Computed values

GAM gives orthorhombic AgLi₂Cl (Cmcm, No. 63) an electronic density of states near the Fermi level (within about 0.2 eV) of 0.145 states/eV per atom.
r2SCAN+rVV10 predicts that Tl2BaPtO4 (I-4m2) (on the lattice of K2BaPtO4) (remark: doubtful: a missing or small moment may come from starting with too little spin, or none) has an electronic density of states near the Fermi level (within about 0.2 eV) of 1.167 states/eV per atom.
SCAN+rVV10 gives monoclinic PtNiNb₂ (P2/m, No. 10) (under biaxial strain of +1.5% in the (001) plane, other dimensions fixed) an electronic density of states near the Fermi level (within about 0.2 eV) of 0.976 states/eV per atom.
PBEsol gives hexagonal Co₃Mn (P6₃/mmc, No. 194) an electronic density of states near the Fermi level (within about 0.2 eV) of 1.595 states/eV per atom, a DOS spin polarization near E_F of 44.59 %, a max. atomic spin moment m_s of 0.542 μ_B and an energy relative to the R-3m phase of -17.34 meV atom⁻¹. In the lab, Co0.75Mn0.25 (alloy, Fm-3m) shows an ordered moment of 0.6 μB (for Co, average moment).